At the DFT (PBEsol) level, a Hg-on-Al substitution (next to 8 Al, 3 Nb and 1 Ta) in Al6NbTa (No. 12) (1 out of 18) shows a substitution energy of 0.97 eV.
According to DFT-LDA, a neutral Se interstitial in 2H-WSe2 (P63/mmc) (under +0.5% of biaxial strain in the (0001) plane, 24-atom cell, W-rich) (remark: doubtful: it includes the strain energy of another functional's geometry) has an E_f of 4.02 eV.
At the DFT (PBEsol) level, an Y-on-La substitution in TiLaNO2 (No. 24) (1 out of 6) shows a substitution energy of 0.23 eV.
According to SCAN, a neutral W vacancy in W2Ge3 (I4/mmm) (25-atom cell, Ge-rich) (remark: doubtful: it includes the strain energy of another functional's geometry) has an E_f of 1.41 eV.
At the DFT (PBE) level, a neutral In vacancy (next to 2 In and 6 Ta) in In5Ta6 (No. 194) (44-atom simulation cell) shows a mean radial displacement of the defect's first coordination shell (positive outward) of -0.044 angstrom and a displacement d_max of the most displaced host atom of 0.164 angstrom.
At the r2SCAN meta-GGA level, a neutral C interstitial in Ta2BP (R-3m) (28-atom cell) shows an electronic density of states near the Fermi level (within about 0.4 eV) of 0.331 states/eV per atom.
At the DFT (PBEsol) level, a Ta-on-Hf substitution in a sheet of ZrHfS4 (x_Ta = 16.7%) shows a vacuum work function of 5.32 eV.
At the r2SCAN meta-GGA level, rock-salt BaS shows a calculated electronic band gap of 2.52 eV. When it is measured, the band gap is 3.81 eV (NaCl structure, 2 K, indirect, X-Gamma).
According to DFT (PBE), the ST12 Ge(001) surface (5.4 Å film with H-terminated surfaces) has an ionisation energy of 5.22 eV.
At the DFT (PBE) level, AlIn2As2Sb (No. 44) (remark: doubtful) shows a VRH shear modulus G of 26.35 GPa, an E_Hill of 67.28 GPa, an isotropic Poisson ratio (VRH) of 0.277, a Vickers hardness predicted by an empirical model of 3.979 GPa, an aggregate compressional wave velocity VP of 4.148 km s⁻¹ and a polycrystalline transverse sound velocity of 2.305 km s⁻¹.
At the rev-vdW-DF2 level, a sheet of GeSb2SeTe3 (No. 160) (1L nanosheet) (remark: doubtful: the k-points may have missed a band edge, or a crossing of bands) shows a CBM depth below vacuum of 4.14 eV.
According to vdW-DF-C09, the Co2Ru(0001) surface (No. 164) (film 18.7 angstroms in thickness) (remark: doubtful: it includes the strain energy of another functional's geometry) has a specific surface energy of 3.00 J/m2.
According to DFT (PBEsol), a neutral Pt self-interstitial in MnP-type PtSi (32-atom simulation cell) has a displacement d_max of the most displaced host atom of 0.386 angstrom.
At the optB86b-vdW level, a sheet of Ge2SSe (Pmc21) (2 layers) (remark: doubtful) shows an ionisation energy of 4.86 eV. Experiment gives Ge2SSe (alloy, Pnma) an ionisation energy of 5.6 eV (XPS).
According to PET-OMAD-S (machine-learned potential), the (110) surface of Hf3TiC2N2 (P4mm) (11.4 Å film) has a specific surface energy of 1.54 J/m2.
According to r2SCAN meta-GGA, a sheet of Bi2SSeTe (No. 160) (3L) (remark: doubtful) has an ionisation energy of 6.00 eV.